Calculated properties

We ran DFT-HSE06 on NiPS$_{3}$ [C2/m, #12] (+1% biaxial (001) strain at constant perpendicular cell length) and found that its calculated smallest direct gap is 2.955 eV and its largest spin moment on one atom is 1.476 μB. Measurements on unstrained NiPS3 (C2/m) find a band gap of 1.6 eV. Measurements on unstrained NiPS3 (monoclinic layered honeycomb, C2/m) find an ordered moment of 1.05 μB (for Ni, quoted from earlier experiment). When Pb$_{2}$TeS [Imma, #74] is calculated with DFT-PBEsol, the formation energy is -0.3 eV per atom. When Ta$_{4}$Co$_{7}$Ag intermetallic [C2/m, #12] is calculated with EAM (force field), the bulk modulus is 184 GPa. When TiNiCu$_{2}$Al$_{8}$ intermetallic [P422, #89] ((110) biaxial strain, ε = -2.4%) is calculated with DFT-PBEsol, the lattice constant a is 6.061 Å, the lattice constant c is 4.826 Å, the density is 4.216 g/cm³, the mean distance to the nearest neighbour is 2.487 Å, the shortest distance from Cu to its first shell of neighbours is 2.413 Å and the longest distance from Cu to its first shell of neighbours is 2.605 Å. When InAl$_{3}$O$_{6}$ (indium aluminum oxide) [Cm, #8] ((001) biaxial strain, ε = +1.6%) is calculated with DFT-PBEsol, the lattice constant a is 11.22 Å, the lattice constant b is 3.018 Å, the lattice constant c is 6.257 Å, the density is 4.754 g/cm³, the mean distance to the nearest neighbour is 1.864 Å and the shortest distance from In to its first shell of neighbours is 2.020 Å. When IrPt$_{7}$Ge$_{2}$Si$_{6}$ [Pm, #6] is calculated with DFT-PBE, the density of states within about 0.4 eV of the Fermi level is 0.255 states/eV per atom. When Cu2O [Pn-3m] (+2.4% biaxial strain in the (110) plane) is calculated with DFT-PBEsol, the volume is 13 Å³ per atom. When unstrained Cu2O (Pn-3m) is measured, the volume is 12.96 Å³/atom (diffraction). When Ga$_{8}$P$_{5}$As$_{3}$ [Pm, #6] ((100) biaxial strain, ε = +1.5%) is calculated with PET-OMat-S (machine-learned potential), the volume is 22 Å³ per atom. We ran BKS (force field) on β-tridymite SiO2 [P63/mmc] (-2% biaxial strain in the (11-20) plane) and found that its volume is 17 Å³ per atom. As measured, unstrained SiO2 (P63/mmc) has a volume of 15.23 Å³/atom (diffraction). When CdMnTe$_{2}$ (cadmium manganese telluride) [I$\bar{4}$2d, #122] is calculated with SevenNet-l3i5 (machine-learned potential) (remark: not the ground state), the volume is 34 Å³ per atom. We ran HSE06@PBE on Al4SbAs3 [Pmm2] and found that its calculated band gap is 1.4 eV. We ran DFT-r2SCAN on Hf$_{2}$CSi [Pmmn, #59] (P = 6 GPa) and found that its volume is 15 Å³ per atom. We ran PET-MAD-S 1.6 (machine-learned potential) on WMoCSi [P3m1, #156] and found that its elastic constant C44 is 183.3 GPa, its Poisson's ratio (Hill average) is 0.270, its longitudinal speed of sound in a polycrystal is 6.503 km/s, its transverse speed of sound in a polycrystal is 3.650 km/s and its elastic Debye temperature is 521.2 K. We ran PBE+D3(BJ) on CdHgZnS$_{3}$ (cadmium mercury zinc sulfide) [P3m1, #156] and found that its elastic constant C33 is 108.3 GPa, its elastic constant C44 is 15.75 GPa, its Poisson's ratio (Hill average) is 0.367, its longitudinal speed of sound in a polycrystal is 3.958 km/s, its transverse speed of sound in a polycrystal is 1.812 km/s and its elastic Debye temperature is 211.2 K. We ran SevenNet-0 (machine-learned potential) on Pb$_{2}$ZrRuO$_{6}$ (lead zirconium ruthenium oxide) [C2/m, #12] and found that its lowest optical phonon at the zone centre (negative if imaginary) is 21.23 cm⁻¹. We ran DFT-PBE on CoMoSi$_{4}$ (cobalt molybdenum silicide) [Cmme, #67] and found that its volume is 13 Å³ per atom. When CuIn [Pm-3m] is calculated with DFT-PBEsol, the volume is 17 Å³ per atom. We ran PBEsol+D3(BJ) on SiC [P6$_{3}$mc, #186] and found that its calculated band gap is 1.9 eV. Experimentally, SiC (8H, P63mc) has a band gap of 2.86 eV (indirect, exciton gap). When ScVC$_{2}$ (scandium vanadium carbide) [R$\bar{3}$m, #166] (+2.4% biaxial (10$\bar{1}$0) strain at constant perpendicular cell length) is calculated with RPBE, the density of states within about 0.2 eV of the Fermi level is 0.228 states/eV per atom and the mean Fermi velocity is 4.141 10⁵ m/s. We ran LAK on antifluorite Li$_{2}$O ((111) biaxial strain, ε = +2%) and found that its energy relative to the unstrained cell is 1.870 meV/atom and its mean in-plane stress, positive in tension is 3.154 GPa. We ran rigid-ion Morse (force field) on Ba$_{2}$SnTiO$_{6}$ (barium tin titanium oxide) [P4/mmm, #123] ((001) biaxial strain, ε = +3%) and found that its volume is 14 Å³ per atom. When Ga$_{4}$SeS$_{3}$ [P3m1, #156] is calculated with optB88-vdW (remark: doubtful: it includes the strain energy of another functional's geometry), the formation energy is -0.7 eV per atom. When Zr$_{2}$WTiSi$_{4}$ (zirconium tungsten titanium silicide) [Pm, #6] is calculated with SevenNet-l3i5 (machine-learned potential), the shear modulus (Hill average) is 67.02 GPa, the Young's modulus (Hill average) is 176.5 GPa, the Poisson's ratio (Hill average) is 0.317, the longitudinal speed of sound in a polycrystal is 6.064 km/s, the transverse speed of sound in a polycrystal is 3.139 km/s and the elastic Debye temperature is 414.6 K. We ran PET-OMat-S (machine-learned potential) on In4Te2SeS [Cm] (-1.5% biaxial strain in the (100) plane) and found that its volume is 31 Å³ per atom.